Relaxed structures from a DFT study of B on Zn's site in ZnSe (F-43m)

They can include metastable forms and reference structures, such as a clean host or a free molecule. Learned potentials proposed many of the starting structures, and made any amorphous part.

A periodic cell (BSe27Zn26, net moment 1 μB), relaxed in r2SCAN with forces of up to 0.13 eV/Å left:
54
Lattice="-8.4998 0 8.4998 0 8.4998 8.4998 -8.4998 8.4998 0" pbc="T T T"
Zn -5.702 5.704 0.039
Zn -2.811 2.802 0.077
Zn -0.064 2.802 2.812
Zn -5.658 2.865 2.803
Zn -5.702 8.461 2.789
Se -4.238 4.264 4.239
Se -7.112 7.066 4.223
Se -9.939 9.885 4.234
Zn -5.652 0.066 5.648
Zn -2.796 2.866 5.647
Zn -5.657 5.704 5.648
Zn -8.494 8.508 5.649
Zn -8.49 2.816 5.69
Zn -0.04 5.702 5.711
Zn -2.794 8.445 5.704
Zn -5.671 11.325 5.675
Se -7.076 4.275 7.06
Se -9.918 7.082 7.069
Se -4.233 7.059 7.112
Se -12.718 9.944 7.06
Se -7.09 9.908 7.088
Se -9.932 12.774 7.114
B -7.894 0.558 7.918
Zn -5.682 2.832 8.447
Zn -8.479 5.699 8.476
Zn -11.309 8.533 8.472
Zn -5.654 8.508 8.493
Zn -8.494 11.355 8.493
Zn -11.331 14.185 8.623
Se -15.692 9.816 9.699
Se -9.9 4.274 9.906
Se -12.724 7.101 9.895
Se -7.069 7.081 9.918
Se -9.916 9.933 9.916
Se -4.242 9.884 9.946
Se -12.798 12.706 9.939
Se -7.113 12.776 9.931
Se -9.888 15.618 9.884
Zn -11.331 5.684 11.332
Zn -8.475 8.531 11.307
Zn -11.356 11.323 11.35
Zn -8.624 14.184 11.325
Zn -11.325 16.883 11.319
Zn -14.194 14.145 11.352
Se -9.891 7.097 12.73
Se -7.071 9.943 12.723
Se -12.755 9.873 12.764
Se -15.624 12.723 12.768
Se -9.944 12.702 12.799
Se -12.787 15.547 12.784
Zn -11.355 14.147 14.189
Se -12.758 12.722 15.628
Se -9.707 9.788 15.722
Se -15.646 15.799 15.654
